DFT results

| Formula | Space group | System | experiment | Theory | Result |
|---|---|---|---|---|---|
| SrCu2Ga | No. 166 | - | a = 4.271, c = 15.925 Å (diffraction) | GGA-PBEsol | lattice parameter along the a axis 4.234 Å; lattice parameter c 15.84 Å; crystal density 5.762 g/cm³; mean NN distance 2.602 Å; separation of the closest pair of atoms 2.470 Å |
| InGa3O6 | No. 8 | - | - | r²SCAN | lattice parameter along the a axis 12.58 Å; unit cell dimension b 3.132 Å; lattice parameter c 5.938 Å |
| SrSi2 | No. 164 | arsenic substitutional on silicon (AsSi), 1 out of 18 | - | GGA-PBEsol | lattice parameter along the a axis 3.978 Å; lattice parameter c 5.008 Å; average of the 3 shortest interatomic distances from the doping site 2.504 Å; lattice volume change on a per-atom basis 0.545 % |
| PtPdGeSi | No. 26 | - | - | GGA-PBE | lattice parameter along the a axis 3.625 Å; unit cell dimension b 6.172 Å; lattice parameter c 5.729 Å; crystal density 10.42 g/cm³; mean NN distance 2.461 Å; separation of the closest pair of atoms 2.411 Å |